Task: estimate the DFT (PBEsol) result for Sn₈Ge₄Pb₃Si in P3m1.
Answer: E_form 0.16 eV/atom

Q: What does DFT (PBE) give for ordered Mg₃Sb₁.₅As₀.₅ in Cm?
A: The maximum zone-centre vibrational frequency of the computational cell is 295.1 cm^-1.

Q: What does B3LYP give for HfZr3Si4S4 in I4mm (remark: doubtful: it includes the strain energy of another functional's geometry)?
A: The E_mix (ref. ZrSiS and HfSiS, both P4/nmm) is 4.591 meV atom⁻¹.

Task: estimate the DFT (PBEsol) result for the (110) ordered Ge₀.₅Si₀.₅O₂ surface in C222₁ (slab thickness = 15.0 Å).
Answer: VBM depth below vacuum 8.31 eV

Task: estimate the r2SCAN meta-GGA result for the (010) In₄O₃Te₃ surface in Cm (slab thickness = 6.3 Å).
Answer: E_vac − E_CBM 4.71 eV

Task: estimate the DFT (PBE) result for a neutral In monovacancy (site 1 of 5) in ordered InAs₀.₆Sb₀.₄ in Cm (supercell size: 30 atoms).
Answer: calculated energy gap between occupied and unoccupied states 0.000 eV

Task: estimate the DFT (PBE) result for the (11-20) GeSiCSn surface in P3m1 (slab thickness = 5.6 Å).
Answer: work function φ 4.89 eV

Q: What does PET-OMat-S (machine-learned potential) give for the (010) PtTiSi₂ surface in Pmn2₁ (slab thickness = 5.5 Å)?
A: The surface energy is 1.54 J/m2.

Q: What does rev-vdW-DF2 give for Ge₂PBr in Pmn2₁ (remark: doubtful: the k-points may have missed a band edge, or a crossing of bands)?
A: The electron effective mass m* is 0.28 mₑ.

Task: estimate the DFT (PBE) result for the (10-10) C14 Os₂Hf surface (slab thickness = 9.0 Å).
Answer: surface energy 2.78 J/m2

Q: What does DFT-LDA give for a neutral Sc monovacancy (site 3 of 3) in AlSc₂N₃ in P-3m1 (supercell size: 48 atoms)?
A: The net magnetic moment of the simulation cell (spin only) is 0.934 μB and the maximum spin magnetic moment on a single atom is 0.080 μB.

Q: What does SCAN give for hexagonal CdTe?
A: The calculated largest spacing between adjacent energy levels near the Fermi level is 1.051 eV and the calculated energy gap between occupied and unoccupied states is 1.051 eV.
Measurements on CdTe (P63mc) find a band gap of 1.47 eV (film, UV-Vis absorption).

Q: What does rev-vdW-DF2 give for neutral Mo on the Te site in MoW₃Se₆Te₂ in P-6m2 (36-atom cell, chemical potentials of the pure elements)?
A: The E_form is 3.60 eV.

Task: estimate the DFT (PBEsol) result for Zn substituting for Al (site 1 of 2) in C14 ZrAl2 in P63/mmc (1 in 24).
Answer: energy of substitution 0.02 eV

Q: What does GFN1-xTB (tight binding) give for a neutral Si monovacancy (next to 2 C) in Si₂CGe in Pmm2 (supercell size: 32 atoms)?
A: The density of states within about 0.4 eV of the Fermi energy is 0.256 states/eV per atom.

Q: What does DFT (PBEsol) give for SnZrGe₂O₈ in P-1 (remark: doubtful)?
A: The m_h* (harmonic average over directions) is 2.526 mₑ.

Task: estimate the PBE+D4+U result for Zn₈SeS₆O in F-43m (remark: doubtful: it includes the strain energy of another functional's geometry).
Answer: E_mix (ref. Zn₄SeS₃ and Zn₄S₃O, both P-43m) 24.95 meV atom⁻¹

Q: What does PBE+D4 give for the (11-20) AgLiF₂ surface in P6₃/mmc (slab thickness = 5.9 Å)?
A: The VBM depth below vacuum is 6.35 eV.

Q: What does DFT-LDA give for the (110) surface of C11b Cr2Al in I4/mmm (8.4 Å film) (remark: doubtful)?
A: The density of states within about 0.2 eV of the Fermi energy is 0.793 states/eV per atom.

Q: What does DFT (PBEsol) give for Bi₂Pt in I4/mmm?
A: The elastic modulus C13 is 46.52 GPa, the elastic modulus C33 is 76.08 GPa, the elastic modulus C44 is 21.27 GPa, the ν_H is 0.376, the polycrystalline longitudinal sound velocity is 2.509 km/s and the transverse sound velocity v_t of the polycrystalline aggregate is 1.118 km/s.

Q: What does DFT (PBE) give for the (100) NbSiAs surface in P4/nmm (slab thickness = 8.8 Å)?
A: The work function φ is 4.49 eV.

Q: What does DFT (PBEsol) give for the (110) Al surface in Fm-3m (slab thickness = 12.8 Å) (remark: doubtful)?
A: The density of states within about 0.2 eV of the Fermi energy is 0.433 states/eV per atom.

Task: estimate the PBE+D3 result for the (11-20) wurtzite InN surface (slab thickness = 3.6 Å).
Answer: VBM depth below vacuum 5.51 eV

Q: What does optB88-vdW give for a Cd atom occupying a Mn lattice site in MnS in R-3m (substituted fraction x = 1/14) (remark: doubtful: it includes the strain energy of another functional's geometry)?
A: The energy of substitution is 0.32 eV.